- Li2TiPdAg10B4 (P3m1): r2SCAN enthalpy of formation -0.23 eV/atom
- TaCaN<sub>2</sub> (R-3m, #166): PBEsol enthalpy of formation -1.39 eV/atom; vs observed: formation enthalpy -643.7 kJ/mol (powder, high-temperature oxide melt drop solution calorimetry)